Simulation summary

Compound	Symmetry	System	Method	Remark	Result	expt.
SnTl2MgTe4	I-42m	neutral native tin interstitial, 32-atom supercell, referenced to the pure elements	optB88-vdW	doubtful: it includes the strain energy of another functional's geometry	energy of formation 1.6 eV	-
Ag2YSi2	I4/mmm	strontium-on-yttrium substitution, 1 of 5 replaced	DFT-PBEsol	-	N(E) within ~0.4 eV of E_F 0.242 states/eV per atom	-
Sc2Y2La	-	(101) film, ≈12-Å-thick layer with the outermost Sc substituted by Lu, indices in the ordered crystal's lattice basis	DFT-HSE06	-	calculated bandgap 0.0 eV	-
L12 YPd3	Pm-3m	(111) surface, 7.0 Å film	r2SCAN+SOC	-	surface energy γ 1.5 J m⁻²	-
In2Pd	-	(111) film, about 7 Å thick, with cadmium in place of the outermost indium	DFT-PBEsol	doubtful	N(E) within ~0.2 eV of E_F 0.466 states/eV per atom	-
MgLaNi2P2	P-3m1	(11-20) surface, 5.9 Å film	r2SCAN+rVV10	-	calculated bandgap 0.0 eV	-
ordered Sn0.25Ge0.625Si0.125	Cm	neutral vacancy on the silicon sublattice, 32-atom supercell, referenced to the pure elements	DFT-r2SCAN	-	energy of formation 1.6 eV	-
CuYbSb	P6_3/mmc	neutral vacancy on the ytterbium sublattice, supercell of 24 atoms	DFT-r2SCAN	doubtful	N(E) within ~0.4 eV of E_F 4.687 states/eV per atom	-
Ni2Pd2TiHf2Sb4	P1	copper-on-nickel substitution (site 1 of 2), 1 of 6 replaced	r2SCAN+rVV10	-	substitution energy 0.8 eV	-
Ag2AsS3	Cm	Te substituting for S (next to 2 Ag and 2 As), 1 in 15	r2SCAN+SOC	-	N(E) within ~0.4 eV of E_F 0.229 states/eV per atom	-
NbSiSb	P4/nmm	Bi substituting for Sb, 1 in 8	optB88-vdW	doubtful: it includes the strain energy of another functional's geometry	substitution energy 0.7 eV	-
ordered Hf2.5Zr0.5PAs	Amm2	-	DFT-r2SCAN	-	ρ 10.15 g/cm^3; mean nearest-neighbour distance 2.579 angstrom; a-axis lattice constant 9.033 angstrom; lattice parameter b 3.556 angstrom; unit cell dimension c 12.18 angstrom; average bond length from Hf to its 4 closest atoms 2.659 angstrom	-
Ti5V3C2N2	Cm	(010) surface, 10.2 Å film	DFT (LDA)	-	N(E) within ~0.2 eV of E_F 0.807 states/eV per atom; spin polarization near E_F 7.47 %	-
AuRhFe2	-	(100) film, ~8 Å thick ({110} of the parent tetragonal lattice)	vdW-DF-C09	-	N(E) within ~0.2 eV of E_F 1.030 states/eV per atom; spin polarization near E_F -55.36 %; maximum atom-resolved spin moment 3.075 Bohr magnetons	-
CaYPt2	P4/mmm	(110) surface, 7.3 Å film	HISS+SOC	doubtful: it includes the strain energy of another functional's geometry	surface energy γ 1.0 J m⁻²	-
2H-MoTe2	-	aluminum-on-molybdenum substitution, 1 of 8 replaced	PBEsol+SOC	doubtful: the moment doesn't fit the electron count, so bands are partly filled on this k-mesh	net spin magnetic moment per cell 0.791 Bohr magnetons; maximum atom-resolved spin moment 0.175 Bohr magnetons; maximum absolute site-resolved orbital moment m_orb 0.029 Bohr magnetons	-
Hf3BSe3	P2_1/m	(010) facet, 3.6 Å thick	DFT-PBEsol	-	vacuum work function 4.3 eV	-
CrMo	Cmmm	(010) facet, 6.4 Å thick	DFT (LDA)	-	N(E) within ~0.2 eV of E_F 1.204 states/eV per atom; maximum atom-resolved spin moment 0.000 Bohr magnetons; spin polarization near E_F 1.28 %	-
YFeF6	C2/m	(100) surface, 10.5 Å film	DFT-PBEsol	-	maximum atom-resolved spin moment 4.034 Bohr magnetons	-
ordered Cs0.5K0.5VN2	I-4m2	-	DFT-HSE06	-	ρ 3.940 g/cm^3; mean nearest-neighbour distance 2.187 angstrom; average bond length from Cs to its 20 closest atoms 3.470 angstrom; average bond length from K to its 20 closest atoms 3.470 angstrom	-
Rb2SnZn2Te4	C2/m	(010) surface, 6.7 Å film	r2SCAN+D3(BJ)+SOC	doubtful: it includes the strain energy of another functional's geometry	surface energy γ 0.4 J m⁻²	-
TaAu3Se4	P-43m	-	DFT-HSE06	-	volume 29 Å3/atom	-
VNb4N5	P-6m2	hydrogen-on-nitrogen substitution (site 2 of 3), 1 of 20 replaced	DFT-PBEsol	-	N(E) within ~0.4 eV of E_F 0.290 states/eV per atom	-
cubic SnBaO3	-	-	DSH	-	calculated largest E_g near the Fermi energy 3.760 eV; calculated E_gap (HOMO-LUMO) 3.760 eV	band gap 2.97 eV (cubic perovskite, single crystal, 300 K, STEM-EELS)
Mg2ScPd2	P-3m1	Cu substituting for Mg, 1 in 12	SevenNet-l3i5 (machine-learned potential)	-	substitution energy 0.6 eV	-
AgLi3K4Se4	I-42m	-	DFT-PBEsol	-	one-third of the trace of the high-frequency dielectric tensor 4.635; zero-frequency electronic refractive index (directional average) 2.153	-
AlFe2	I4/mmm	-	PET-OMat-S (machine-learned potential)	without LO-TO splitting	highest optical phonon frequency at Γ 330 cm-1	-
ZrHfCN	P3m1	molybdenum-on-hafnium substitution (next to 6 C), 1 of 8 replaced	r2SCAN+SOC	doubtful: it includes the strain energy of another functional's geometry	substitution energy 1.7 eV	-
InAgNi2	P-3m1	(10-10) facet, 14.6 Å thick	DFT-r2SCAN	-	vacuum work function 4.2 eV	-
Pt3SnS8	-	neutral antisite tin on the platinum sublattice (site 1 of 2) in a sheet, 36-atom supercell, referenced to the pure elements	DFT-HSE06	-	energy of formation -0.1 eV	-
BaZrO3	I4/mcm	C substituting for O (6-fold site), 4.17% C	DFT-r2SCAN	doubtful	maximum atom-resolved spin moment 1.168 Bohr magnetons	-
CuInTe2	I-42d	Bi substituting for Te, 5% Bi	DFT-r2SCAN	-	a-axis lattice constant 6.238 angstrom; unit cell dimension c 12.49 angstrom; ⟨d⟩ from the doped site to its 4 NNs 2.736 angstrom; relative variation of the volume per atom 0.205 %	-